{"compound": "HP-Bi2O3", "space_group": "P31c", "system": "-0.8% biaxial strain in the (10-10) plane", "measured": "unstrained Bi2O3 (P-421c): volume 16.88 Å³/atom (diffraction)", "method": "HSE06", "average volume per atom [Å³ per atom]": 16}